Calculated properties

When V3Mo3C4 (space group Amm2) is calculated with PBE, the magnetic moment is 0.00 μB/atom.
When Co4TiAl3 (space group Im-3m) is calculated with PET-OMat-S (machine-learned potential), the formation energy is -0.58 eV/atom.
We ran PBE on tetragonal WMoCuAl5 (space group P4/mmm) (-1.5% biaxial strain in the (110) plane) and found that its strain normal to the (110) plane is 0.465 %.
We ran optB88-vdW on trigonal HfZrTi2S8 (space group P3m1) (+4.5% biaxial strain in the (0001) plane, other dimensions held) and found that its calculated band gap is 0.27 eV.
When tetragonal CaYAsS (space group P4/mmm) is calculated with rev-vdW-DF2, the bulk modulus is 70 GPa.
When zinc-blende AlP (space group F-43m) is calculated with PBEsol (remark: without LO-TO splitting), the highest zone-center phonon is 434 cm-1. As measured, AlP (F-43m) has a zone-centre TO phonon of 439 cm⁻¹ (sphalerite, 298 K).
When an ultrathin sheet of In4Te2SeS (+1.5% uniaxial strain along a shortest lattice vector, other dimensions held) is calculated with HSE06@PBE, the calculated smallest direct gap is 1.551 eV.
When orthorhombic BePbSeS (space group Pmm2) is calculated with SevenNet-l3i5 (machine-learned potential), the formation energy is -0.55 eV/atom.
When CrReO6 (space group P4mm) is calculated with PET-OMAD-S (machine-learned potential), the bulk modulus is 116 GPa.
When orthorhombic V2WMoS8 (space group Pmm2) (-1.5% biaxial strain in the (010) plane) is calculated with PBE+D3(BJ), the longest distance from Mo to its first shell of neighbours is 2.378 Å and the strain normal to the (010) plane is 0.447 %.
We ran PBE on MgZnHf2O6 (space group R3) and found that its electron effective mass is 0.43 m_e.
We ran GFN1-xTB (tight binding) on 2H-WSe2 (-1% biaxial strain in the (0001) plane) and found that its volume is 18.5 Å³/atom. In experiments on unstrained WSe2 (P63/mmc), the volume is 20.15 Å³/atom (diffraction).
We ran LDA on NaCl-type BaSe and found that its calculated smallest direct gap is 1.861 eV. Measurements on it find a smallest direct gap of 3.66 eV (NaCl type, single crystal, 2 K, direct gap at X point).
We ran MACE-MPA-0 (machine-learned potential) on tetragonal TiVO4 (space group P-42_1m) (remark: without LO-TO splitting) and found that its highest zone-center phonon is 717 cm-1.
We ran PBEsol on TaVCN (space group P3m1) and found that its density is 10.73 g/cm³, its mean distance to the nearest neighbour is 2.130 Å, its lattice constant a is 2.907 Å, its lattice constant c is 5.458 Å and its mean distance from the V site to its 6 nearest neighbours is 2.107 Å.
When cubic BeY3PS4 (space group P-43m) is calculated with HSE06, the calculated smallest direct gap is 2.501 eV.